Computed values

When Rb2PtSe2 (Immm) is calculated with r²SCAN + SOC, the SOC-induced valence-band spin splitting is 0.00 meV, the spin-splitting parameter α of the valence band is 0.00 eV Å, the conduction-band spin splitting is 0.00 meV and the conduction band spin splitting parameter αc is 0.00 eV Å.
When Sc5HfPd6 (Immm) is calculated with r2SCAN, the R(450 nm) is 20 %, the R(550 nm) is 39 %, the R(633 nm) is 58 % and the R(650 nm) is 61 %.
We ran r2SCAN on RbAgCrO4 (P31c) and found that its ΔE_hull is 24 meV/atom, its cohesive energy per atom is 4.28 eV atom⁻¹ and its crystallographic density Dx is 4.01 g cm⁻³.
We ran r2SCAN on Ca4Cu5Sn3 (Cm) and found that its ΔHf is -0.36 eV atom⁻¹.
When Mg5Ag5Ga2 (C2/m) is calculated with r2SCAN, the average Mg Bader charge is 1.54 e, the average Ag Bader charge is -1.26 e and the average Ga Bader charge is -0.71 e.
We ran r²SCAN+rVV10 shifted to the HSE06 gap on TlTeF5 (Pnma) and found that its RI (long-wavelength limit) is 1.73, its electronic dielectric constant is 2.99, its optical constant n at 589 nm is 1.76, its long-wavelength birefringence is 0.055, its Δn at 589 nm is 0.058 and its Abbe number is 37.
When ZrCo2B2 (I4/mmm) is calculated with r2SCAN, the ρλ along the worst axis is 13.0 ×10⁻¹⁶ Ω m².
We ran r2SCAN on La3MgAlS7 (P63) and found that its ∂Eg/∂p is -44.6 meV/GPa, its calculated volumetric deformation potential of the energy gap is 2.59 eV, its calculated volume deformation potential of the minimum direct band gap is 2.02 eV and its hydrostatic bulk modulus is 58.0 GPa.
We ran r²SCAN+U+rVV10 on Mn3GeCl8 (R-3m) and found that its shortest Mn–Cl distance is 2.55 Å and its shortest Ge–Cl distance is 2.65 Å.
When Rb2Li2PaTe4 (C2/m) is calculated with r²SCAN+rVV10, the average Rb Bader charge is 0.79 e, the average Li Bader charge is 0.87 e, the average Pa Bader charge is 1.93 e and the average Te Bader charge is -1.31 e.
We ran r2SCAN on Sc3AuGa3 (Imm2) and found that its plasma energy ħω_p is 3.48 eV, its √⟨v_F²⟩ is 4.02 ×10⁵ m/s, its ρλ is 17.4 ×10⁻¹⁶ Ω m², its minimum plasma frequency is 1.97 eV, its largest principal value of ωp is 4.96 eV and its product of bulk resistivity and mean free path (ρ0λ) along the optimal axis is 9.38 ×10⁻¹⁶ Ω m².
When Ca2RhIr3Sn4 (P-4m2) is calculated with r2SCAN, the average Ca Bader charge is 1.47 e, the average Rh Bader charge is -0.71 e, the average Ir Bader charge is -1.42 e and the average Sn Bader charge is 0.50 e.
When PdSbO4 (I41md) is calculated with r2SCAN, the plasma energy ħω_p is 1.60 eV, the √⟨v_F²⟩ is 3.15 ×10⁵ m/s, the ρλ is 61.8 ×10⁻¹⁶ Ω m², the minimum plasma frequency is 1.58 eV, the largest principal value of ωp is 1.62 eV and the product of bulk resistivity and mean free path (ρ0λ) along the optimal axis is 56.8 ×10⁻¹⁶ Ω m².
When Ru3Sn7 (Im-3m) is measured, the bulk modulus is 118.1 GPa (powder, synchrotron X-ray diffraction in a diamond anvil cell below 8 GPa). We ran r2SCAN on Ru3Sn7 (Im-3m) and found that its G is 34.0 GPa, its Young's modulus is 93.2 GPa, its Poisson coefficient is 0.37, its crystallographic density Dx is 9.08 g cm⁻³, its hydrostatic bulk modulus is 120 GPa and its universal anisotropy factor AU is 1.4.
When Ag2AlAsSe4 (I-4) is calculated with r²SCAN+rVV10, the mean Ag Bader volume is 23.6 Å^3, the mean Al Bader volume is 6.5 Å^3, the mean As Bader volume is 22.6 Å^3 and the mean Se Bader volume is 32.8 Å^3.
We ran r2SCAN on CaPtGe2 (Cmcm) and found that its ρλ along the worst axis is 29.9 ×10⁻¹⁶ Ω m².